Calculated properties

Mg3SnSi2O8 (C2/m)
functional: HSE06
mean atomic volume: 12.1 Å3/atom

AgAu2AsS4 (Pmn2_1)
functional: r2SCAN
average electron effective mass: 0.85 m_e

anti-Ruddlesden–Popper Ca4Bi2O
functional: r2SCAN
lattice parameter a: 4.743 Å
unit-cell parameter c: 16.52 Å
ρ: 5.309 g cm⁻³
mean distance to the closest neighbouring atom: 2.714 Å
measured: a = 4.719 Å

C2H12Ga2N2 (P2_1/c), at 2 GPa
functional: HSE06+D3(BJ)
computed minimum direct band gap: 5.915 eV

NiAgCuAl (Pmmm), +3% biaxial strain in the (001) plane, other dimensions held
functional: r2SCAN
mean distance to the closest neighbouring atom: 2.660 Å
shortest bond length from Ni to its first coordination sphere: 2.660 Å
longest center-to-vertex distance in the Ni coordination polyhedron: 2.775 Å

Hf3B4 (Immm), at 10 GPa
functional: HSE06
mean atomic volume: 11.1 Å3/atom

cubic KNbO3, at 16 GPa
functional: WC
remark: doubtful
hole effective mass (harmonic mean over directions): 1.375 m_e

TlSe-type InGaTe2 (I4/mcm), -3% biaxial strain in the (100) plane
functional: MACE-MPA-0 (machine-learned potential)
E_strain: 9.381 meV per atom
direction-averaged in-plane stress σip (positive for tension): -1.644 GPa

ordered Sn0.75Si0.25 (Imm2), at 1 GPa
functional: PBEsol
mean atomic volume: 29.9 Å3/atom

TaTiW2 (P4/mmm)
functional: optB86b-vdW
remark: doubtful: it includes the strain energy of another functional's geometry
ΔE vs. Fm-3m order: 14.56 meV per atom

IrCoAl2 (P4/mmm), +3% biaxial strain in the (001) plane
functional: WC
electronic density of states near the Fermi level (within about 0.2 eV): 0.301 states/eV per atom
average Fermi velocity: 4.370 10⁵ m/s
degree of spin polarisation around EF: 25.89 %
maximum atom-resolved spin moment: 0.389 μ_B

AgCu2GaTe4 (I-42m), -1% biaxial strain in the (001) plane
functional: MACE-MPA-0 (machine-learned potential)
E_strain: 0.749 meV per atom
direction-averaged in-plane stress σip (positive for tension): -0.415 GPa

Ga5Al3N5As3 (Pm)
functional: HSE06
remark: doubtful: it includes the strain energy of another functional's geometry
formation energy per atom: -0.02 eV per atom

Ta3MoN2 (P3m1)
functional: PBEsol
electronic density of states near the Fermi level (within about 0.2 eV): 0.500 states/eV per atom
polycrystalline shear modulus in the Voigt-Reuss-Hill approximation: 115.5 GPa
E_Hill: 305.3 GPa
elastic tensor component C11: 440.0 GPa
elastic tensor component C12: 140.3 GPa
elastic tensor component C13: 242.5 GPa

YHf2N3 (I4/mmm)
functional: LDA
electronic density of states near the Fermi level (within about 0.2 eV): 0.241 states/eV per atom

NbSn2 (I4/mmm)
functional: PET-MAD-S 1.6 (machine-learned potential)
mean atomic volume: 20.6 Å3/atom
measured: NbSn2 (Fddd): volume 22.19 Å³/atom (diffraction)

IrPdGe (P4/nmm), +1% biaxial strain in the (100) plane
functional: r2SCAN
electronic density of states near the Fermi level (within about 0.2 eV): 0.612 states/eV per atom
E_strain: 2.213 meV per atom
direction-averaged in-plane stress σip (positive for tension): 2.260 GPa

MnBeSe2 (P-4m2), spins up-up-down
functional: LDA
maximum atom-resolved spin moment: 4.039 μ_B
relative total energy (ferromagnetic start = 0): -189.6 meV per Mn atom

ordered Al0.75In0.25N (Pm-3m)
functional: HSEsol
computed minimum direct band gap: 4.517 eV
median photon energy hν for optical transitions: 9.319 eV

D022 VAl3 (I4/mmm), +1.2% shear strain between [100] and [001]
functional: optB88-vdW
electronic density of states near the Fermi level (within about 0.2 eV): 0.241 states/eV per atom
average Fermi velocity: 1.961 10⁵ m/s

RbLiPb2S3 (Cm)
functional: PBEsol
ρ: 4.639 g cm⁻³
mean distance to the closest neighbouring atom: 2.603 Å
lattice parameter a: 13.75 Å
unit-cell edge length b: 4.219 Å
unit-cell parameter c: 7.628 Å
β (conventional cell): 102.6 degrees

FeSn2 (I4/mcm), +1.5% shear strain between [100] and [001]
functional: PBEsol+DMFT
largest lasting magnetic moment of any d shell in the paramagnetic regime: 1.186 μ_B
highest instantaneous on-site magnetic moment of the d electrons: 2.006 μ_B
quasiparticle mass enhancement: 3.195

ScTiNi4Al2 (P-6m2)
functional: SevenNet-l3i5 (machine-learned potential)
lowest zone-center optical phonon frequency (negative if imaginary): 89.86 cm⁻¹

Sr3BiO6 (R-3), +1% uniaxial strain along [0001]
functional: MACE-MPA-0 (machine-learned potential)
E_strain: 0.453 meV per atom
stress along the uniaxial loading direction (positive for tension): 0.862 GPa

Ti4NiAg (P4/mmm)
functional: PET-OMat-S (machine-learned potential)
polycrystalline shear modulus in the Voigt-Reuss-Hill approximation: 55.07 GPa
E_Hill: 143.3 GPa
elastic tensor component C11: 192.9 GPa
elastic tensor component C12: 65.58 GPa
elastic tensor component C13: 100.9 GPa
elastic tensor component C33: 160.9 GPa

V5Ru4Ni (P4/mmm)
functional: BLYP
remark: doubtful: it includes the strain energy of another functional's geometry
formation energy per atom: -0.18 eV per atom

CsMgAlP2 (C2/m)
functional: HSE06
computed minimum direct band gap: 2.383 eV

Li2CdSiSe2Te2 (Fmm2)
functional: PBEsol
θD from the mean sound velocity: 186.0 K

HfInSn (Cmcm)
functional: r2SCAN
formation energy per atom: -0.23 eV per atom

Ru5CoAl4 (P4/mmm)
functional: PET-OMat-S (machine-learned potential)
lowest zone-center optical phonon frequency (negative if imaginary): 82.87 cm⁻¹

LiCoN (Pmn2_1)
functional: HSE06
computed bandgap energy: 0.00 eV

CoRu2Pd (P4/mmm)
functional: TASK
electronic density of states near the Fermi level (within about 0.2 eV): 1.161 states/eV per atom
average Fermi velocity: 3.777 10⁵ m/s
degree of spin polarisation around EF: 5.03 %
maximum atom-resolved spin moment: 1.872 μ_B